{"compound": "Nb2CN", "space_group": "Pmc2_1", "system": "external pressure of 4.5 GPa", "method": "optB88-vdW", "volume [Å³/atom]": 14}
{"compound": "AlAuOSe", "space_group": "P4/nmm", "method": "PBEsol", "volume [Å³/atom]": 16}
{"compound": "ZrW3TiC5 (zirconium tungsten titanium carbide)", "space_group": "R3m", "method": "SevenNet-0 (machine-learned potential)", "volume [Å³/atom]": 11}
{"compound": "Ti-Nb-Al compound Ti2NbAl9", "space_group": "C2/m", "method": "PBE", "volume [Å³/atom]": 16}
{"compound": "RuCoNi2Si8", "space_group": "Cm", "system": "+3% uniaxial strain along [100]", "method": "SevenNet-0 (machine-learned potential)", "volume [Å³/atom]": 14}
{"compound": "CaOsO2Se", "space_group": "P4/mmm", "method": "LDA", "volume [Å³/atom]": 16}
{"compound": "Ca2SnSb (calcium tin antimonide)", "space_group": "Amm2", "system": "biaxial ε∥ = +0.8%, (010) plane", "method": "MACE-MPA-0 (machine-learned potential)", "volume [Å³/atom]": 30}
{"compound": "AuBr (gold bromide)", "space_group": "Fm-3m", "method": "r2SCAN+SOC", "volume [Å³/atom]": 24, "experiment": "AuBr (I41/amd): volume = 27.85 Å³/atom (diffraction)"}
{"compound": "Zn3S2Se", "space_group": "Cm", "system": "-2.4% uniaxial strain parallel to [100]", "method": "Stillinger-Weber (force field)", "volume [Å³/atom]": 21}
{"compound": "Ba2BiTaO6 (barium bismuth tantalum oxide)", "space_group": "P4/mmm", "method": "PBEsol", "volume [Å³/atom]": 16}
{"compound": "Ni-Cu-Al compound NiCu2Al", "space_group": "R-3m", "method": "EAM (force field)", "volume [Å³/atom]": 13}
{"compound": "ZrTiSi4 (zirconium titanium silicide)", "space_group": "Amm2", "system": "biaxial ε∥ = +2.4%, (001) plane", "method": "PBEsol", "volume [Å³/atom]": 16}
{"compound": "Ge2Ga2Te5", "space_group": "R3m", "system": "biaxial ε∥ = -0.75%, (0001) plane", "method": "rev-vdW-DF2", "volume [Å³/atom]": 27}
{"compound": "PbCdS2 (lead cadmium sulfide)", "space_group": "P4/mmm", "method": "LAK", "volume [Å³/atom]": 25}
{"compound": "tetragonal TiBaO3", "method": "PBEsol", "volume [Å³/atom]": 13, "experiment": "volume = 12.85 Å³/atom (diffraction)"}
{"compound": "CuGeAl2S5", "space_group": "P3m1", "method": "rev-vdW-DF2", "volume [Å³/atom]": 18}